Computed values

Within HSE06 hybrid DFT, AgAu5 (space group P4/mmm, tetragonal) is found to have a theoretical band gap of 0.00 eV. Sn2Fe3Nb2 (space group R3m, rhombohedral) was studied in r2SCAN meta-GGA, where its lowest optical phonon at the zone centre (negative if imaginary) equals 137.2 cm⁻¹. SnPbSSe (space group R-3m, rhombohedral) ((0001) biaxial strain, ε = -3%) was studied in HSE06 hybrid DFT, where its theoretical band gap equals 0.00 eV. Within r2SCAN meta-GGA, double perovskite TaLa2NaO6 (+3% strain along [100], no Poisson relaxation) is found to have an energy relative to the unstrained cell of 7.708 meV/atom and a uniaxial stress, positive in tension of 5.813 GPa. Mn2FePb (space group F-43m) was studied in HSE03 (remark: not the ground state), where its lowest optical phonon at the zone centre (negative if imaginary) equals 94.36 cm⁻¹. Within r2SCAN meta-GGA, Ga3InAs4 (space group Pm, monoclinic) is found to have a highest zone-centre vibration of the computed cell of 264.0 cm⁻¹. BiSI (space group C2/m, monoclinic) was studied in rev-vdW-DF2, where its lowest optical phonon at the zone centre (negative if imaginary) equals 37.82 cm⁻¹. Cu2LaSrP2 (space group P-3m1, trigonal) was studied in PET-OMAD-S (machine-learned potential) (remark: without LO-TO splitting), where its top optical phonon equals 288 cm⁻¹. In experiments on Cu3SbS4 (I-42m), the highest zone-centre phonon is 344 cm⁻¹ (film, Raman). Within HSE06 hybrid DFT, Cu3SbS4 (space group P-43m, cubic) (remark: without LO-TO splitting) is found to have a top optical phonon of 335 cm⁻¹. Within HSE06 hybrid DFT, LiCs2Sb (space group F-43m, cubic) is found to have an energy of formation of -0.33 eV per atom. Al2Ga3BP6 (space group P3m1, trigonal) (constrained to the Ga3Al2BAs6 lattice) was studied in DFT (PBEsol) (remark: without LO-TO splitting), where its top optical phonon equals 659 cm⁻¹. Within PET-OMat-S (machine-learned potential), In2TaTi3 (space group P4/mmm, tetragonal) (at 10 gigapascals) is found to have a lowest optical phonon at the zone centre (negative if imaginary) of 101.2 cm⁻¹. RhRuHf2 (space group Fm-3m, cubic) was studied in DFT (PBEsol) (remark: without LO-TO splitting), where its top optical phonon equals 170 cm⁻¹. Experimentally, V2Mn3O8 (Cmce) has an ordered moment of 4 μB (for Mn, 3.04 K, neutron powder diffraction). Within HSE06 hybrid DFT, V2Mn3O8 (space group P-1, triclinic) is found to have a largest spin moment on one atom of 4.336 μB. In2RhY (space group Cmcm, orthorhombic) ((100) biaxial strain, ε = +1.6%) was studied in CHGNet 0.3.0 (machine-learned potential) (remark: without LO-TO splitting), where its top optical phonon equals 124 cm⁻¹. Within HSE06 hybrid DFT, NbV2ZrN4 (space group P4/mmm, tetragonal) (remark: not the ground state; doubtful: it includes the strain energy of another functional's geometry) is found to have an energy of formation of -1.38 eV per atom. Ir3Cr (space group Pm-3m, cubic) (+3% strain along [111], no Poisson relaxation) was studied in MACE-MPA-0 (machine-learned potential) (remark: without LO-TO splitting), where its top optical phonon equals 173 cm⁻¹. HgCu2GeS2Te2 (space group Fmm2, orthorhombic) ((010) biaxial strain, ε = -0.8%) was studied in r2SCAN meta-GGA, where its longest distance from Cu to its first shell of neighbours equals 2.562 Å and its strain normal to the (010) plane equals 0.527 %. PbSr4S5 (space group I4/mmm, tetragonal) was studied in WC, where its volume equals 26.7 Å³ per atom. Ir2TaZr (space group Pm, monoclinic) was studied in optB88-vdW, where its energy of formation equals -0.76 eV per atom. Within r2SCAN meta-GGA, Cs2Be2Br5Cl (space group Cm) is found to have a density of 3.593 g/cm³, a mean distance to the nearest neighbour of 2.438 Å, a lattice constant a of 14.22 Å, a lattice constant b of 7.554 Å, a lattice constant c of 6.188 Å and a β of the conventional cell of 91.19 °. Within HSE06 hybrid DFT, Si3GeSn2 (space group I-4m2, tetragonal) ((001) biaxial strain, ε = +1%) is found to have a theoretical band gap of 0.73 eV. Within DFT (PBEsol), TiZrNb2Si2 (space group I4mm) is found to have an energy of formation of -0.70 eV per atom. Al2ZnAuLa (space group I-4m2, tetragonal) was studied in r²SCAN+D4, where its volume equals 20.4 Å³ per atom. Within HSE06 hybrid DFT, Bi2Sn3As6 (space group R3m) is found to have a density of states within about 0.4 eV of the Fermi level of 0.203 states/eV per atom. Within r²SCAN+SOC, Pt2TiHfCa (space group I-4m2, tetragonal) is found to have a volume of 21.3 Å³ per atom. Ba3Sr3As4P2 (space group P-62m) was studied in r2SCAN meta-GGA, where its elastic constant C13 equals 25.97 GPa, its elastic constant C33 equals 70.48 GPa, its elastic constant C44 equals 26.37 GPa, its Poisson's ratio (Hill average) equals 0.266, its longitudinal speed of sound in a polycrystal equals 4.019 km/s and its transverse speed of sound in a polycrystal equals 2.269 km/s. Cu3Rh2 (space group I4/mmm, tetragonal) (at 4 gigapascals) was studied in r2SCAN meta-GGA, where its lowest optical phonon at the zone centre (negative if imaginary) equals 101.3 cm⁻¹. Cd2CaRb2O4 (space group C2/m, monoclinic) was studied in OFR2, where its energy of formation equals -1.56 eV per atom. Within HSE06 hybrid DFT, PbGe7 (space group P-4m2, tetragonal) is found to have a theoretical band gap of 0.00 eV. Within PET-OMAD-S+D3(BJ) (machine-learned potential), AuPS2 (space group Cm, monoclinic) (+0.8% uniaxial strain parallel to [001]) is found to have a volume of 19.5 Å³ per atom. NiAgCu2 (space group P2/m) was studied in revTPSS, where its density of states within about 0.2 eV of the Fermi level equals 0.540 states/eV per atom and its mean Fermi velocity equals 4.779 10⁵ m/s.